Computed values

Cs2OsO2F4 (C2/m), (010) surface, 6.3 Å film
functional: HSEsol+SOC
theoretical smallest direct gap: 3.135 eV

(010) ordered Sn$_{0.4}$Ge$_{0.6}$S$_{0.4}$Se$_{0.6}$ surface (Cm, monoclinic), 7.9 Å film
functional: HSE06 hybrid DFT
theoretical smallest direct gap: 1.396 eV

(010) ordered Mg$_{0.2}$Zn$_{0.8}$Se$_{0.8}$Te$_{0.2}$ surface (Cm, monoclinic), 8.2 Å film
functional: HISS
theoretical smallest direct gap: 3.358 eV

Rb2NaIrBr6 (P-3m1)
functional: DFT (PBEsol)
theoretical smallest direct gap: 1.748 eV

Ga2AlSb3 (P63mc)
functional: HISS+SOC
theoretical smallest direct gap: 0.926 eV

(110) AgAsO$_3$ surface (C2/m, monoclinic), 4.1 Å film
functional: HISS
theoretical smallest direct gap: 3.962 eV

(110) ordered Sc$_{0.5}$In$_{0.25}$Al$_{0.25}$N surface (P4mm, tetragonal), 8.9 Å film
functional: r2SCAN meta-GGA
theoretical smallest direct gap: 1.581 eV

Mg$_2$ZnO$_3$ (Ama2, orthorhombic)
functional: HISS
theoretical smallest direct gap: 4.494 eV

(100) ordered Ga$_{0.6}$Al$_{0.4}$P surface (C2, monoclinic), 12.9 Å film
functional: DFT (PBEsol)
theoretical smallest direct gap: 1.063 eV

(100) SrYAgSe$_3$ surface (P2$_1$/m, monoclinic), 8.0 Å film
functional: HSEsol
theoretical smallest direct gap: 2.123 eV

ThOPo (P4/nmm, tetragonal), freestanding sheet, 1 layer
functional: rVV10
theoretical smallest direct gap: 0.744 eV

Mg$_3$Bi$_2$, (0001)-cut slab, about 14 Å thick
functional: HSE06 hybrid DFT
theoretical smallest direct gap: 0.771 eV

(110) SrCaZnAs$_2$ surface (Cmc2$_1$, orthorhombic), 8.2 Å film
functional: HSE06 hybrid DFT
theoretical smallest direct gap: 1.597 eV

(100) Ba$_2$SnBi$_2$ surface (Cmc2$_1$, orthorhombic), 7.0 Å film
functional: HSE06 hybrid DFT
theoretical smallest direct gap: 0.332 eV

La2Ti2O7, (110) film, about 12 Å thick (on the ordered crystal's own axes)
functional: LDA+SOC
theoretical smallest direct gap: 3.970 eV

(11$\bar{2}$0) LaPtSbO$_6$ surface (P312, trigonal), 7.9 Å film
functional: HSE06 hybrid DFT
theoretical smallest direct gap: 2.361 eV

Al2PAs (I-42d), (110) surface, 3.9 Å film
functional: HLE16
theoretical smallest direct gap: 2.832 eV

(11$\bar{2}$0) ordered K$_{0.5}$Na$_{0.5}$HgBr$_3$ surface (R$\bar{3}$, rhombohedral), 10.7 Å film
functional: HSE06 hybrid DFT
theoretical smallest direct gap: 3.751 eV

stibnite Sb$_2$S$_3$, freestanding sheet, 1 layer
functional: r2SCAN+D3(BJ)
theoretical smallest direct gap: 1.733 eV
lab value: bulk Sb2S3 (Pnma): smallest direct gap = 1.72 eV (single crystal, direct, optical absorption)

(100) ordered Cd$_{0.6}$Hg$_{0.4}$S$_{0.6}$Se$_{0.4}$ surface (C2, monoclinic), 9.4 Å film
functional: r2SCAN meta-GGA
theoretical smallest direct gap: 1.612 eV

UO3 (P212121), (100) surface, 13.0 Å film
functional: PBEsol+D4
theoretical smallest direct gap: 1.894 eV
lab value: bulk UO3 (P21): band gap = 2.17 eV (experimental value quoted from Idriss)

(100) AlBAs$_2$ surface (P$\bar{4}$m2, tetragonal), 16.4 Å film
functional: HSE06 hybrid DFT
theoretical smallest direct gap: 1.157 eV

MgZn2O3 (C2221), (110) surface, 12.9 Å film
functional: PBEsol+D3(BJ)
theoretical smallest direct gap: 1.385 eV
lab value: MgZn2O3 (alloy, P63mc): band gap = 3.99 eV (film, optical transmission)

Al2GeS (I-42d), (110) surface, 9.9 Å film
functional: r2SCAN meta-GGA
theoretical smallest direct gap: 0.813 eV

(010) Ga$_5$NPAs$_3$ surface (Cm, monoclinic), 7.6 Å film
functional: HSE06 hybrid DFT
theoretical smallest direct gap: 2.086 eV

BeZnS$_2$ (Cm, monoclinic)
functional: MS1
theoretical smallest direct gap: 3.855 eV

(010) Rb$_2$CdSbH surface (P2$_1$/m, monoclinic), 9.4 Å film
functional: HISS+SOC
theoretical smallest direct gap: 1.774 eV

(010) AgZnGaSe$_3$ surface (Cm, monoclinic), 8.0 Å film
functional: N12-SX
theoretical smallest direct gap: 2.475 eV

MgCdZnTe3 (Cm), (010) surface, 6.7 Å film
functional: HISS+SOC
theoretical smallest direct gap: 2.885 eV

Ga3PAs2, (010) film, about 10 Å thick ({10-10} on the underlying hexagonal axes), with Sb for the outermost As
functional: HSE06 hybrid DFT
theoretical smallest direct gap: 0.938 eV

(100) BaH$_2$TeO$_2$F$_4$ surface (Pmn2$_1$, orthorhombic), 4.1 Å film
functional: r2SCAN meta-GGA
theoretical smallest direct gap: 5.648 eV
lab value: bulk BaH2TeO2F4 (Pmn21): optical gap = 5.9 eV

(11$\bar{2}$0) CsBr surface (P6$_3$/mmc, hexagonal), 12.4 Å film
functional: HSE06 hybrid DFT
theoretical smallest direct gap: 4.658 eV
lab value: bulk CsBr (CsCl type, Pm-3m): band gap = 7.3 eV (mostly low-temperature values)